DFT results

NiGa2 (P4/mmm) by HSE06 hybrid DFT -> calculated band gap 0.00 eV
In4Se5S3 (Cm), Cm order with 44% unlike pairs by rVV10 -> calculated band gap 0.00 eV
CuS2C2O6F6 (P-1), -1.5% uniaxial strain along [010] by PBE0 -> calculated band gap 4.00 eV
C$_{4}$H$_{9}$N$_{7}$ (P2$_{1}$/m), at 6 GPa by HSEsol -> calculated band gap 5.85 eV
Cs$_{2}$WO$_{3}$ (P-62c) by evGW@r2SCAN -> calculated band gap 5.45 eV
La2CuP2O (C2/m), -1.5% biaxial strain in the (001) plane by r2SCAN meta-GGA -> calculated band gap 0.00 eV
ZrMo2Se8 (C2/m) by HSE06+D3(BJ) -> calculated band gap 0.00 eV
IGZO (InGaZnO$_{4}$) (R3m), biaxial ε$_{∥}$ = -1.5%, (11-20) plane by GAM -> calculated band gap 1.46 eV; vs measured: unstrained InGaZnO4 (R-3m): band gap 3.27 eV (powder, optical gap)
Fe$_{6}$InSi (P-6m2) by WC -> calculated band gap 0.00 eV
Pb$_{5}$CdS$_{6}$ (P-3m1), at 2 GPa by HSE06 hybrid DFT -> calculated band gap 0.87 eV
NbMn$_{2}$Te$_{6}$ (C2/m) by optB88-vdW -> calculated band gap 0.00 eV
La$_{4}$Y$_{2}$Si$_{3}$Se$_{3}$ (C2/m) by HISS -> calculated band gap 0.00 eV
HI$_{3}$ (P2$_{1}$/m), at 3 GPa by HSE06+D3 -> calculated band gap 1.14 eV
C$_{6}$H$_{5}$FN$_{2}$ (P-1), at 4 GPa by rev-vdW-DF2 -> calculated band gap 3.36 eV
NbPd$_{9}$Au$_{2}$ (I4/mmm) by TPSS -> calculated band gap 0.00 eV
gallium arsenide (GaAs) (Cmcm) by WC -> calculated band gap 0.00 eV; vs measured: GaAs (zincblende, F-43m): band gap 1.43 eV
Hf$_{3}$VC$_{3}$N (Cm), using the Ti$_{3}$VC$_{3}$N cell parameters by HSE06 hybrid DFT -> calculated band gap 0.00 eV
Ga$_{3}$Al$_{3}$As$_{4}$Sb$_{2}$ (P3m1) by HSE06 hybrid DFT -> calculated band gap 0.59 eV
Pd$_{2}$B (I4/mcm) by GGA-PBEsol -> calculated band gap 0.00 eV
Hg$_{2}$PbSiAs$_{4}$ (I-42m) by SCAN -> calculated band gap 0.00 eV
Ce$_{2}$AsCl$_{2}$I (P4mm) by HSE06 hybrid DFT -> calculated band gap 0.00 eV
LaB4C4 (P-6m2), +2.4% biaxial strain in the (0001) plane by DFT-LDA -> calculated band gap 0.00 eV
MgAu$_{5}$Sn (P4/mmm) by BLYP -> calculated band gap 0.00 eV
La$_{3}$LuCu$_{4}$Sn$_{2}$ (Amm2) by GGA-PBEsol -> calculated band gap 0.00 eV
scandium fluoride (ScF$_{3}$) (P6$_{3}$/mmc) by SCAN -> calculated band gap 5.48 eV
CsAlSe$_{3}$ (Cc) by HSE06 hybrid DFT -> calculated band gap 2.86 eV
Zr$_{5}$Se$_{4}$ (I4/m) by optB88-vdW -> calculated band gap 0.00 eV
WMo$_{2}$Te$_{6}$ (C2/m), biaxial ε$_{∥}$ = -1.2%, (001) plane by HSE06 hybrid DFT -> calculated band gap 0.00 eV
Na$_{2}$ZnSnCl$_{6}$ (R3) by evGW0@r2SCAN -> calculated band gap 4.85 eV
Cu$_{2}$InGaTe$_{4}$ (Amm2) by GGA-PBEsol -> calculated band gap 0.00 eV; vs measured: Cu2InGaTe4 (alloy, I-42d): band gap 1.27 eV (film, optical absorption)
C$_{3}$H$_{9}$ClSi (P2$_{1}$/m) by CAM-B3LYP -> calculated band gap 10.22 eV
Zn₃SSeTe (Imm2) by DFT-LDA -> calculated band gap 0.89 eV